Calculations on YTaO₄ in P2₁ with SevenNet-0+D3(BJ) (machine-learned potential) yield a lowest Γ-point phonon frequency excluding acoustic modes (imaginary reported as negative) of 97.32 cm^-1.
With DFT-r2SCAN, we obtain for CoNiCu₄Al₄ in Cm (under uniaxial strain of -1% in the [001] direction) a first-shell Co bond distance (max.) of 2.702 Å and an average strain perpendicular to the loading direction of 0.298 %.
Calculations on Co₃AgAl₄ in P3m1 with rVV10 yield a polycrystalline transverse sound velocity of 2.536 km s⁻¹ and an elastic-constant Debye temperature TD of 352.3 K.
With DFT-PBEsol, we obtain for ZrTiSi₃ in Cmmm (remark: without LO-TO splitting) a highest phonon wavenumber at q = 0 (without LO–TO splitting) of 467 cm^-1.
Calculations on ordered RbTe₀.₇₅Se₀.₂₅ in Pm with PET-OMat-S (machine-learned potential) yield a bulk modulus B of 11 GPa.
With HLE17, we obtain for VFeIrNi in Pmmm (+1% (001) biaxial strain, out-of-plane dimension fixed) (remark: doubtful) an average DOS within approximately ±0.2 eV of the Fermi level of 0.674 states/eV per atom, an average Fermi velocity of 3.879 10⁵ m/s, a DOS spin polarization near EF of -56.94 % and a maximum atom-resolved spin moment of 2.894 Bohr magnetons.
With HSE06+D3, we obtain for beta-acetonitrile (C₂H₃N) (+4.5% uniaxial deformation along [010], cell otherwise fixed) a calculated direct band gap of 8.448 eV, an E(ε) − E(0) of 0.274 meV atom⁻¹ and a σ (uniaxial, tension positive) of 0.630 GPa.
Calculations on SrZnF4 in I41/a (+0.5% biaxial strain in the (100) plane) with CHGNet 0.3.0 (machine-learned potential) yield a mean atomic volume of 15.1 Å^3/atom. Experiment gives unstrained SrZnF4 (I41/a) a volume of 14.42 Å³/atom (diffraction).